DFT results

* Sn2Ga6GeSe9 in P31m: r2SCAN+rVV10 calculated band gap 1.1 eV
* Ag2MgSiPo4 in I-4: HSE (remark: without spin-orbit coupling) calculated band gap 0.4 eV
* L12 Pd3Co: r²SCAN calculated band gap 0.0 eV
* BiTe4I in P3m1: HSE calculated band gap 0.9 eV
* calcium-ferrite-type CaGa2O4 in Pnma: DD-RSH-CAM with spin-orbit coupling calculated band gap 6.3 eV
* Bi2TeSe2 in R3m, start: r²SCAN: GW (G0W0 from r2SCAN) calculated band gap 1.1 eV; vs experimental value: Bi2TeSe2 (alloy, R-3m): band gap = 0.25 eV (ARPES at 10-80 K)
* Co4FeV3Ti2Li3Ge5 in Imm2: HSE calculated band gap 1.2 eV
* Ti3Ca2O8 in Cmmm: HSE calculated band gap 3.1 eV
* ReTeSe in F-43m: r²SCAN calculated band gap 0.3 eV
* Hf2CN2F6 in Cmmm, start: r²SCAN: GW (G0W0 from r2SCAN) calculated band gap 6.4 eV
* SnPdS in P2_13: HSE calculated band gap 0.3 eV
* TiZr2GeO8 in I-42m: DD-r2SCANH with spin-orbit coupling calculated band gap 4.3 eV
* Ti5Mg13O12N6 in C2/m: r²SCAN calculated band gap 0.0 eV
* MgPb4S5 in R-3m: HSE calculated band gap 0.7 eV
* Sn4Sr3S5 in R-3m, start: r²SCAN: GW (G0W0 from r2SCAN) calculated band gap 0.8 eV
* ordered PbHf0.25Ti0.75O3 in I4mm: HSE calculated band gap 3.3 eV
* NaLiYScSeS3 in R3m: HSE calculated band gap 1.6 eV
* AlZn2AgTe4 in I-42m: HSE calculated band gap 2.1 eV
* NF7C in R3m: HSE06+D3 calculated band gap 9.2 eV
* BiLiCs2O3 in Pnma: HSE calculated band gap 3.7 eV
* Hf4Si3AsTe4 in P-42m: GGA-PBEsol calculated band gap 0.0 eV
* barium diselenide (BaSe2) in C2/c: HSE calculated band gap 1.6 eV
* Sc2LaBaTlSe2S4 in Cc: HSE calculated band gap 2.4 eV
* GaCu2Sr in R-3m: GGA-PBEsol calculated band gap 0.0 eV